r2SCAN run on Cu3Pd4O12 (Im-3) finished: volume-normalized absorption cross section of a small nanosphere in water (400–700 nm) = 13 μm²/μm³, volume-normalized absorption cross section of a small nanosphere in water (700–1350 nm) = 5.3 μm²/μm³
r2SCAN+U shifted to the HSE06 gap run on hexagonal perovskite rubidium nickel trichloride finished: refractive index for 589 nm light polarised normal to the c axis = 1.75, refractive index along the c axis at 589 nm = 1.79 [expt.: refractive index 1.693 (at 589 nm, in the basal plane, grain immersion in white light), refractive index 1.796 (at 589 nm, along c, grain immersion in white light)]
r2SCAN run on C4H7N7O4 (P-1) finished: non-SOC r2SCAN band gap = 1.91 eV
r2SCAN+rVV10 run on Sr6Sb2ON (Fm-3m) finished: R(450 nm) = 29 %, R(550 nm) = 21 %, R(633 nm) = 13 %, R(650 nm) = 12 %
r2SCAN+rVV10 run on RhPS4 (P-1) finished: elastic constant C24 = 4.5 GPa, elastic constant C25 = -0.3 GPa, elastic constant C26 = -2.8 GPa, elastic constant C34 = 2.4 GPa, elastic constant C35 = 3.7 GPa, elastic constant C36 = 0.7 GPa
r2SCAN+U+rVV10 run on InMnIBr2 (P21/m) finished: density of states effective mass of holes = 2.7 m₀, effective density of states in the valence band at 300 K = 1.1e+20 cm^-3, spacing between the uppermost valence band and the next one of like spin = 0.56 eV
r2SCAN run on NiCo2Fe (Cmme) finished: ρ × λ (worst axis) = 9.92 ×10⁻¹⁶ Ω m², transport spin polarisation = 72 %
HSE06 run on MnYS3 (Pnma) finished: theoretical E_gap = 0.4 eV
r2SCAN run on NaAgF4 (I4/mcm) finished: m_h* (ab plane) = 2.8 m₀, hole mass parallel to the c-axis = 6.3 m₀
r2SCAN+rVV10 run on Eu2GeI6 (P-31m) finished: formation enthalpy = -1.3 eV atom⁻¹
r2SCAN run on Ga2Zn3La (C2/m) finished: first-neighbor distance r(Ga–Ga) = 2.47 angstrom, shortest Zn–Ga distance = 2.50 angstrom, shortest La–Ga distance = 3.15 angstrom
r2SCAN run on Y2CoPt3Si4 (P-4m2) finished: elastic constant C11 = 243 GPa, elastic constant C12 = 90.7 GPa, elastic constant C13 = 132 GPa, elastic constant C33 = 242 GPa, elastic constant C44 = 74.7 GPa, elastic constant C66 = 50.9 GPa
r2SCAN+rVV10 run on CdHgTeSe (R3m) finished: ε_1 at 633 nm = 11, imaginary part of the dielectric function at 633 nm = 4.0
r2SCAN+U run on NaPuSnCl6 (P-31c) finished: shortest Pu–Cl distance = 2.74 angstrom, shortest Na–Cl distance = 2.79 angstrom, shortest Sn–Cl distance = 2.86 angstrom
r2SCAN run on Ni3CoY2Si4 (P-4m2) finished: ρ × λ (worst axis) = 26.1 ×10⁻¹⁶ Ω m²
r2SCAN+rVV10 run on Ta2Mo2O11 (R-3m) finished: ⟨q_Bader⟩(Ta) = 3.11 e, ⟨q_Bader⟩(Mo) = 2.78 e, ⟨q_Bader⟩(O) = -1.07 e
r2SCAN run on Au6GaSn (R-3) finished: average Bader volume per Au atom = 20.0 Å3, average Bader volume per Ga atom = 12.4 Å3, average Bader volume per Sn atom = 17.1 Å3
r2SCAN run on Zr3LaF15 (R3m) finished: formation enthalpy = -4.1 eV atom⁻¹
r2SCAN run on GaY4Ge3 (Pmm2) finished: n(Ge 4s) per atom summed over filled states = 1.3, Ge 4s-band center vs. E_F (occupied states) = -8.76 eV, n(Ge 4p) per atom summed over filled states = 3.0, Ge 4p-band center vs. E_F (occupied states) = -2.70 eV
r2SCAN+U run on W3O8 (P2/c) finished: B/G = 3.00, speed of longitudinal sound waves = 4.74 km s⁻¹, transverse sound velocity = 2.28 km s⁻¹, average elastic wave velocity v_m = 2.56 km s⁻¹, Debye temp. = 331 K, glass limit of κ_lat = 0.98 W/(m K)
r2SCAN run on VAg2O3F (P21/c) finished: elastic constant C44 = 26.0 GPa, elastic constant C55 = 16.2 GPa, elastic constant C66 = 15.3 GPa, elastic constant C15 = 10.4 GPa, elastic constant C25 = 5.8 GPa, elastic constant C35 = 5.5 GPa
r2SCAN run on LiIrS2O8 (C2/m) finished: non-SOC r2SCAN band gap = 2.17 eV
r2SCAN run on U4CeCN4 (R-3m) finished: n(Ce 5d) per atom summed over filled states = 1.8, Ce 5d-band center vs. E_F (occupied states) = -2.53 eV, n(Ce 4f) per atom summed over filled states = 1.0, Ce 4f-band center vs. E_F (occupied states) = -1.01 eV, n(U 6d) per atom summed over filled states = 2.1, U 6d-band center vs. E_F (occupied states) = -2.81 eV
r2SCAN run on PtLa5Ge2 (Pbam) finished: intraband plasma frequency = 1.57 eV, RMS Fermi velocity = 2.18 ×10⁵ m/s, figure of merit ρ_0λ = 46.5 ×10⁻¹⁶ Ω m², ħω_p,min = 1.00 eV, maximum Drude plasma frequency = 2.23 eV, best-axis ρλ = 24.4 ×10⁻¹⁶ Ω m²
r2SCAN shifted to the HSE06 gap run on Rb3SeF7 (P4/mbm) finished: optical absorption edge at 1 μm⁻¹ (direct transitions only) = 5.87 eV, theoretical blueshift of the absorption onset from the bandgap = 0.14 eV, optical absorption edge at 10 μm⁻¹ (direct transitions only) = 5.87 eV, α_dir(589 nm) = 0.00 per μm, η_max of an ideal 0.5 μm thick solar cell (direct transitions only) = 0.0 %
r2SCAN with spin–orbit coupling run on Cu2BiLaO2S2 (P4mm) finished: electronic band gap at the r2SCAN+SOC level = 0.56 eV
r2SCAN run on CaCo2Ga (R-3m) finished: ε_1 at 633 nm = -2.4, imaginary part of the dielectric function at 633 nm = 12
r2SCAN+rVV10 run on Ni2CoS6 (C2/m) finished: n(Ni 3d) per atom summed over filled states = 8.4, Ni 3d-band center vs. E_F (occupied states) = -3.01 eV, n(Co 3d) per atom summed over filled states = 7.6, Co 3d-band center vs. E_F (occupied states) = -1.85 eV, n(S 3p) per atom summed over filled states = 4.4, S 3p-band center vs. E_F (occupied states) = -3.59 eV
r2SCAN run on Cr2W2V5 (P-1) finished: maximum sphere-projected spin moment = 1.80 μB
r2SCAN+U run on double perovskite ReFeCa2O6 finished: electric field gradient V_zz at Ca = -2.22 ×10²¹ V/m², η_Q(Ca) = 0.24, modulus of the calcium nuclear quadrupole coupling e²Qq/h = 2.19 MHz, highest-frequency Ca NQR line = 0.467 MHz, electric field gradient V_zz at Fe = 13.4 ×10²¹ V/m², η_Q(Fe) = 0.27
r2SCAN run on Ni4AuSe8 (F-43m) finished: imaginary part of the interband dielectric function at 0.5 eV = 21, imaginary part of the interband dielectric function at 0.75 eV = 44, imaginary part of the interband dielectric function at 1 eV = 28, imaginary part of the interband dielectric function at 1.25 eV = 30, imaginary part of the interband dielectric function at 1.5 eV = 20, imaginary part of the interband dielectric function at 2 eV = 14
r2SCAN run on In6Mg5Y (Immm) finished: width of the energy range where the principal components of Re ε differ in sign = 0.00 eV, average interband contribution to Im(ε) in the 800–2500 nm range = 57